Calculated properties

| formula | space group | case | experiment | theory | remark | result |
|---|---|---|---|---|---|---|
| intermetallic KLi2Bi | Pmmn, No. 59 | - | - | rVV10 | doubtful: the gap is so narrow that the bands may be inverted | reciprocal of the direction-averaged inverse hole effective mass 0.143 m_e |
| 2H-tungsten disulphide | - | shear strain of +2.4% between the [0001] and [11-20] directions | - | LDA | - | ΔE vs. the undeformed cell 0.747 meV atom⁻¹; σ_shear 0.592 GPa |
| Be3HgS3Se | R3m, No. 160 | - | - | r2SCAN+D3(BJ) | - | cell volume per atom 17 Å³ per atom |
| intermetallic WMo5 | Cmmm, No. 65 | - | - | SevenNet-l3i5 (machine-learned potential) | without LO-TO splitting | maximum zone-center phonon frequency (no LO-TO splitting) 213 cm^-1 |
| Ba2Rh2Zn | R-3m | -2.4% biaxial strain in the (0001) plane, other dimensions held | - | GGA-PBEsol | doubtful: the cells may differ in a second way, such as a distortion that only some of them made, so their differences needn't come from the stated change; without LO-TO splitting | maximum zone-center phonon frequency (no LO-TO splitting) 227 cm^-1 |
| AlCNb2 MAX phase | - | - | - | HSE06 | - | frequency of the lowest Γ-point optical mode (negative values denote imaginary frequencies) 86.87 cm^-1 |
| intermetallic La3Hf2ScGa6 | Cmmm, No. 65 | - | - | GGA-PBEsol | doubtful: it relaxed to a cell whose proportions differ from the given one's by over 8% | heat of formation -0.5 eV per atom |
| zirconium tungsten nitride Zr2W3N5 | P-6m2, No. 187 | - | - | MS-PBEl | - | near-Fermi-level density of states (DOS, window half-width ≈ 0.2 eV) 0.269 states/eV per atom |
| Hg6S5Se | P3m1, No. 156 | - | - | r²SCAN | - | cell volume per atom 27 Å³ per atom |
| FeF4 | Cmmm | - | - | PBEsol+SOC | not the ground state | maximum atom-resolved spin moment 3.194 μB; max. abs. orbital moment on a single atom 0.004 μB |
| intermetallic TiFeIrIn | F-43m, No. 216 | - | - | PET-OMat-S (machine-learned potential) | - | cell volume per atom 15 Å³ per atom |
| Cu3Au-type InNi3 | - | - | - | GGA-PBEsol | - | cell volume per atom 12 Å³ per atom |
| alpha-SnS | Pnma | +2% biaxial strain in the (100) plane | unstrained SnS (alpha-SnS, orthorhombic Pnma): smallest direct gap 1.3 eV (single crystal, 300 K, spectroscopic ellipsometry) | GW (G₀W₀@HSE06) | doubtful: the result may owe much to the strain of another method's geometry | calculated direct gap Eg,dir 1.922 eV |
| Sn3Se2Te4 | P-3m1 | on the lattice of Zr3Se2Te4 | - | HSE03 | - | near-Fermi-level density of states (DOS, window half-width ≈ 0.2 eV) 0.406 states/eV per atom |
| yttrium nickel boride YNiB2 | Amm2, No. 38 | +2.25% uniaxial strain parallel to [100] | - | HSE06 | - | near-Fermi-level density of states (DOS, window half-width ≈ 0.2 eV) 0.332 states/eV per atom; mean Fermi speed 4.104 10⁵ m/s; ΔE vs. the undeformed cell 3.849 meV atom⁻¹; σ_uniaxial (tensile > 0) 3.949 GPa |
| cesium rubidium rhodium fluoride Cs2RbRhF6 | R-3, No. 148 | - | - | HSE06 | - | calculated energy gap 4.7 eV |
| Mn3Pt2 | P4/mmm | -2% uniaxial strain along [100] | - | WC | not the ground state; doubtful | net magnetization 1.7 Bohr magnetons per atom |
| intermetallic WCuAl4 | I4/mmm, No. 139 | - | - | EAM (force field) | - | frequency of the lowest Γ-point optical mode (negative values denote imaginary frequencies) -98.93 cm^-1 |
| CdGeLi2Se2Te2 | Fmm2, No. 42 | -1% (010) biaxial strain | - | HSE06 | - | frequency of the lowest Γ-point optical mode (negative values denote imaginary frequencies) 44.86 cm^-1 |
| Sc2YAl3N6 | P3m1 | - | - | r²SCAN | without LO-TO splitting | maximum zone-center phonon frequency (no LO-TO splitting) 746 cm^-1 |
| Cd2InNaS2Se2 | Fmm2, No. 42 | - | - | HSE06 | - | ΔE_mix vs. I-42m NaCd2InS4 and I-42m NaCd2InSe4 3.864 meV atom⁻¹ |
| ordered Ba0.75Ca0.25Te | Cmmm, No. 65 | -1% (001) biaxial strain | - | r²SCAN | - | longest Ca–X distance (X = first-shell neighbor) 3.341 Å; strain perpendicular to the (001) plane 0.744 % |
| CdSb-type zinc monoarsenide | - | under 8 GPa pressure | ZnAs (Pbca) at ambient pressure: volume 19.46 Å³/atom (100 K, diffraction) | PET-OMat-S (machine-learned potential) | - | cell volume per atom 18 Å³ per atom |
| CMn4N | Fdd2, No. 43 | - | - | LDA | doubtful: it includes the strain energy of another functional's geometry | heat of formation -0.2 eV per atom |